Computed values

Sr2AgO2I in R-3m / PBEsol (remark: without LO-TO splitting) / highest-frequency Γ mode without LO–TO splitting 541 1/cm
TaMo2N3 in R32 / r2SCAN / product of resistivity and electron mean free path along the c direction 6.787 10⁻¹⁶ Ω m²
monoclinic TiZr2S2Se4 in C2/m, +2.25% biaxial strain in the (010) plane, other dimensions held / r2SCAN+D3(BJ) / lowest Γ-point phonon frequency excluding acoustic modes (imaginary reported as negative) -45.10 1/cm
cubic strontium zinc oxide (Sr3ZnO) in Pm-3m / LDA (VWN) / electronic density of states near the Fermi level (within about 0.2 eV) 0.957 states/eV per atom
hexagonal TiAl2 intermetallic in P6_222 / r2SCAN / volume 16.6 Å³ per atom; vs lab value: TiAl2 (Cmmm): volume = 16.09 Å³/atom (diffraction)
orthorhombic Ga6AlAsSb6 in Imm2 / PET-MAD-S 1.6 (machine-learned potential) / volume 28.0 Å³ per atom
TiCoNiAl3 in I4/mmm / LDA / electronic density of states near the Fermi level (within about 0.4 eV) 0.704 states/eV per atom / max. atomic spin moment m_s 0.000 μB / spin polarisation near the Fermi level -4.00 %
tetragonal cesium rubidium calcium chloride (CsRbCaCl4) in I4mm, -1.2% biaxial strain in the (001) plane / PBEsol / computed E_g 5.04 eV